Calculated properties

We ran r²SCAN on AlRhLi2 in F-43m, cubic (+2.4% uniaxial strain along [110]) and found that its ρ_calc is 4.465 g/cm3, its average nearest-neighbor distance ⟨d_NN⟩ is 2.564 Å, its shortest Li nearest-neighbour distance is 2.562 Å, its maximum distance from Li to its first-shell neighbors is 2.618 Å and its average strain perpendicular to the loading direction is -0.568 %.

Experiment gives MgGeN2 (Pna21) a band gap of 4.28 eV (film, optical transmittance). We ran PBEsol on orthorhombic magnesium germanium nitride in Pna2_1, orthorhombic (+1.5% uniaxial strain along [001]) and found that its computed bandgap energy is 2.75 eV.

When GeSi3 in P3m1, trigonal is calculated with PET-OMat-S (machine-learned potential), the atomic volume is 21.1 A^3/atom.

When Mg (hcp, P63/mmc) is measured, the shear modulus is 17 GPa and the Young's modulus is 45 GPa (298 K). When dhcp magnesium metal in P6_3/mmc, hexagonal (started as P63/mmc) is calculated with PET-OMat-S (machine-learned potential), the arithmetic mean of the Voigt and Reuss shear moduli is 16.64 GPa, the E_VRH is 41.98 GPa, the stiffness matrix element C11 is 53.69 GPa, the stiffness matrix element C12 is 20.02 GPa, the stiffness matrix element C13 is 15.09 GPa and the stiffness matrix element C33 is 56.64 GPa.

We ran r²SCAN on Sn8CuAu in C222, orthorhombic (remark: doubtful: it includes the strain energy of another functional's geometry) and found that its ΔE_f is 0.07 eV/atom.

We ran PBE+U on RuEu2Si3 in P6/mmm, hexagonal and found that its atomic volume is 22.2 A^3/atom.

When ScZr3 in Pm-3m, cubic is calculated with r²SCAN, the ΔE_f is 0.05 eV/atom.

When HgCdCl4 in P-4m2, tetragonal is calculated with PET-OMat-S+D3(BJ) (machine-learned potential), the stiffness matrix element C11 is 49.07 GPa, the stiffness matrix element C12 is 32.55 GPa, the stiffness matrix element C13 is 20.17 GPa, the stiffness matrix element C33 is 19.50 GPa and the stiffness matrix element C44 is -0.67 GPa.